formula  symmetry  system  functional  remark  result  experimental value
TiVNb2N2  Imm2, #44  on the lattice of TiVMo2N2  DFT (PBEsol)  -  electron-phonon coupling strength λ 0.692; electron mean free path λ (300 K) 2.474 nm  -
Bi4S3OCl4  P3m1, #156  -  DFT-LDA  doubtful  effective mass of electrons 0.73 m₀  -
ordered Ta1.5Nb0.5Re  P4/mmm, #123  -  hybrid DFT (HSE06)  -  heat of formation -0.44 eV/atom  -
Ba4GeP  P4/mmm, #123  -  PET-MAD-S 1.6 (machine-learned potential)  -  mean atomic volume 39.9 Å^3/atom  -
Zr2S  P63/mmc, #194  -1.5% uniaxial strain along [0001]  OFR2  -  DOS near E_F (about ±0.2 eV) 0.379 states/eV per atom; strain energy 2.997 meV per atom; uniaxial tensile stress (negative in compression) -3.292 GPa  -
VNi  Pm-3m, #221  -  DFT-LDA  doubtful  heat of formation 0.03 eV/atom  -
GdScO2  R-3m, #166  at 12 GPa  HISS  without LO-TO splitting  maximum zone-center phonon frequency (no LO-TO splitting) 717 cm⁻¹  -
Ta5Pb  Cmmm  -  PET-OMAD-S (machine-learned potential)  -  Hill shear modulus 57.59 GPa; polycrystalline Young's modulus (Hill) 155.8 GPa; Poisson's ratio (Voigt–Reuss–Hill average) 0.352; longitudinal wave velocity of the polycrystalline aggregate 3.885 km/s; transverse wave speed c_T in a polycrystalline solid 1.855 km/s; θ_D from elastic constants 235.3 K  -
Cd4LaY  F-43m, #216  -  DFT (r2SCAN)  -  electron-phonon coupling strength λ 0.632; electron mean free path λ (300 K) 3.901 nm  -
PbCd2SeTe2  P3m1, #156  -  r2SCAN+rVV10  -  crystal density 7.608 g/cm^3; mean nearest-neighbor separation 2.978 Å; unit cell dimension a 4.289 Å; lattice parameter c 10.50 Å; average distance from the Cd site to its first coordination shell 2.975 Å  -
MgBeSn2P2As2  P1, #1  +3% biaxial strain in the (001) plane, other dimensions held  DFT (r2SCAN)  without LO-TO splitting  maximum zone-center phonon frequency (no LO-TO splitting) 463 cm⁻¹  -
ordered CdS0.5Te0.5  P3m1, #156  -  PBE0  -  calculated bandgap energy 1.57 eV  -
NbVCl6  I4/mmm  -  PBEsol+DMFT  not the ground state  largest paramagnetic-state d-shell local moment at long times 2.858 μ_B; maximum instantaneous local moment of a d shell 2.983 μ_B  -
TaNb3Mo4  Pmmm  +1.6% uniaxial strain along [010]  DFT (r2SCAN)  -  lowest zone-center optical phonon frequency (negative if imaginary) 95.34 cm⁻¹  -
CsPbCO3F  P-6m2, #187  +1% biaxial strain in the (0001) plane  PBEsol+SOC  -  mean atomic volume 18.0 Å^3/atom  unstrained CsPbCO3F (P-6m2): volume 18.35 Å³/atom (293 K, diffraction)
Co2GaGe  Fm-3m, #225  -  PBEsol+DMFT  -  largest paramagnetic-state d-shell local moment at long times 0.352 μ_B; maximum instantaneous local moment of a d shell 1.375 μ_B; m*/m_band 1.662  -